MgZn3O4 [Amm2], +2.25% uniaxial strain along [001] by DFT-PBE -> E_strained − E_unstrained 2.196 meV atom⁻¹, uniaxial tensile stress (negative in compression) 2.585 GPa
BaTe₃ [P4̄2₁m], [100] axis strained by +2.4%, remaining dimensions unchanged by PET-OMat-S (machine-learned potential) -> min. optical phonon freq. at Γ (imag. as negative) 15.10 cm-1
Pt2NiAg2Cu7 [Pmm2], +2% biaxial strain in the (001) plane, other dimensions held by DFT (LDA) (remark: doubtful) -> E_strained − E_unstrained 12.09 meV atom⁻¹
GaAl3O6 [R3], -2% uniaxial strain along [11-20] by DFT-PBEsol -> calculated E_g^dir 4.879 eV [experiment: GaAl3O6 (alloy, R-3c): band gap = 7.88 eV (film, XPS energy-loss onset)]
AlBN₂ [P4̄m2], shear strain of +2.4% between the [100] and [001] directions by DFT-HSE06 -> calculated E_g^dir 4.388 eV
ordered Hf₀.₇₅Ti₀.₂₅O₂ [P4̄m2], P = 12 GPa by HSE03 -> calculated electronic band gap 3.66 eV
MoTiS₄ [P6̄m2], uniaxial strain ε = +1.5% along [11̄00] by DFT (LDA) (remark: doubtful: the average over energy may be far from the value at the Fermi level itself, and can even change the other way) -> N(E) within ~0.2 eV of E_F 0.236 states/eV per atom
Ba₂OBr₂ [Ibam] by DFT-r2SCAN (remark: without LO-TO splitting) -> highest optical phonon frequency at Γ 406 cm-1
Co₃Ti₃Ge₂Si [P6̄] by SevenNet-0 (machine-learned potential) -> V/N 13.6 Å^3/atom
RuTiSr₂O₆ [I4/m], (001) in-plane biaxial strain of +0.8% by SevenNet-0 (machine-learned potential) -> E_strained − E_unstrained 1.122 meV atom⁻¹, average in-plane stress (σ_xx + σ_yy)/2 (tensile > 0) 1.800 GPa
D022 Mn3Ga [I4/mmm], +2% uniaxial strain along [100] by DFT-PBEsol -> N(E) within ~0.2 eV of E_F 0.848 states/eV per atom, average Fermi velocity 2.809 10⁵ m/s, near-E_F spin polarization -48.02 %, largest local magnetic moment (spin contribution) 2.489 μ_B, E_strained − E_unstrained 0.711 meV atom⁻¹, uniaxial tensile stress (negative in compression) 1.122 GPa [experiment: unstrained Mn3Ga (I4/mmm): ordered moment = 3 μB (powder, for Mn, neutron diffraction)]
HfSnO4 [Cmmm], +1% uniaxial strain along [100] by GLLB-SC -> calculated E_g^dir 4.476 eV
Sn₅Cd₃O₈ [Imm2] by PBE+D3(BJ) (remark: doubtful: the gap is so narrow that the bands may be inverted) -> hole eff. mass (directional harmonic avg.) 0.462 m0
ordered AlP₀.₅Sb₀.₅ [R3̄m] by DFT-r2SCAN (remark: doubtful) -> average Fermi velocity 10.00 10⁵ m/s
AgLi₃O₃ [P4₂/mnm] by DFT-r2SCAN -> CBM effective mass 1.20 m0
cubic ZnS, (001) in-plane biaxial strain of -0.5% by CHGNet 0.3.0 (machine-learned potential) -> V/N 20.1 Å^3/atom [experiment: unstrained ZnS (F-43m): volume = 20.51 Å³/atom (diffraction)]
cubic SrF₂ by DFT-r2SCAN (remark: without LO-TO splitting) -> highest optical phonon frequency at Γ 290 cm-1 [experiment: highest zone-centre phonon = 383 cm⁻¹ (fluorite, 300 K)]
AgK₃Cs₂O₂Te [P4̄m2] by DFT-r2SCAN -> CBM effective mass 0.57 m0
AlGa₂ScO₆ [R3] by DFT-PBEsol -> ε_s 15.4
FeCoMn2 [F-43m], -2% biaxial strain in the (111) plane by MACE-MPA-0 (machine-learned potential) -> E_strained − E_unstrained 9.126 meV atom⁻¹, average in-plane stress (σ_xx + σ_yy)/2 (tensile > 0) -7.068 GPa
ordered Mg₀.₅Zn₀.₅Te [Cm] by DFT-r2SCAN (remark: doubtful: it includes the strain energy of another functional's geometry) -> ΔH_f -0.79 eV per atom
Zn₂MgO₃ [P3m1], (0001) in-plane biaxial strain of -3% by CHGNet 0.3.0 (machine-learned potential) -> E_strained − E_unstrained 12.45 meV atom⁻¹, average in-plane stress (σ_xx + σ_yy)/2 (tensile > 0) -5.523 GPa
Ni₃PtFe₄ [I4/mmm] by PET-OMat-S (machine-learned potential) -> V/N 12.0 Å^3/atom
ordered Zr₀.₅Ti₀.₅S₂ [P4̄m2], P = 12 GPa by HSE06+D3(BJ) -> calculated electronic band gap 0.65 eV
β-Ge₃N₄, (0001) in-plane biaxial strain of -1% by BLYP -> calculated electronic band gap 1.89 eV
ordered ZrTa₀.₅Nb₀.₅S₂Se₂, two-dimensional crystal, in-plane strain: +1.5%, biaxial by DFT (LDA) (remark: doubtful) -> N(E) within ~0.2 eV of E_F 0.554 states/eV per atom
Rb₂O [R3̄m] by PBE0 -> calculated E_g^dir 2.154 eV
MoReS3Se [P3m1], -3% uniaxial strain along [1-100] by rev-vdW-DF2 -> N(E) within ~0.2 eV of E_F 0.351 states/eV per atom
SnS, two-dimensional crystal by DFT-PBE -> ⟨d_NN⟩ 2.610 Å, geometric thickness (center to center of the outermost atoms) 1.461 Å, lattice parameter a 3.746 Å, average Sn-site bond length (3 nearest neighbors) 2.610 Å
AlPbS₂F [P4/mmm], shear strain of +6.75% between the [001] and [100] directions by PET-MAD-S 1.6 (machine-learned potential) (remark: without LO-TO splitting) -> highest optical phonon frequency at Γ 437 cm-1
ReVTa [Imma] by PET-OMAD-S (machine-learned potential) -> compression modulus 238 GPa
PtNiSi2 [Pmc21] by DFT-PBE -> D_calc 9.350 g/cm^3, ⟨d_NN⟩ 2.338 Å, lattice parameter a 3.478 Å, unit-cell parameter b 5.855 Å, cell length c 5.407 Å, average Ni-site bond length (10 nearest neighbors) 2.548 Å